Within RPBE on rescaled PBEsol geometries, the (2 0 1) face of NiAl (nickel monoaluminide) (Pm3̄m, No. 221) (unreconstructed, vicinal to Al-terminated (100), second most stable step-edge termination (PBEsol, mid-range chemical potentials), lowest-coordinated atom 6-fold Al, excess of 0.5 Al atoms per period relative to bulk plus terraces) (remark: not checked against measurements) is found to have a workfunction of 4.33 eV. In the lab, NiAl (Pm-3m) shows a work function of 4.8 eV (single crystal, (110) face). Within rev-vdW-DF2, the (2 0 1) face of TiSi (titanium monosilicide) (Pnma, No. 62) (outer planes as cut: TiSi/Ti/Ti/TiSi at depths of 0.0/0.6/0.7/1.3 Å, axes: 6.5 × 3.6 × 5.0 Å) (remark: not checked against measurements) is found to have a workfunction of 4.18 eV. Within optB88-vdW//rev-vdW-DF2, the (0 0 1) face of Ni₂Si (dinickel silicide) (Pnma, No. 62) (outer planes as cut: Ni/Si/Ni/Ni at depths of 0.0/0.6/1.0/1.9 Å, axes: 5.0 × 3.7 × 7.0 Å) (remark: not checked against measurements) is found to have a workfunction of 4.94 eV. As measured, Ni2Si (Pnma) has a work function of 4.9 eV. Within RPBE//rev-vdW-DF2, the (1 1 0) face of IrAl (Pm3̄m, No. 221) (remark: not checked against measurements) is found to have a workfunction of 4.87 eV.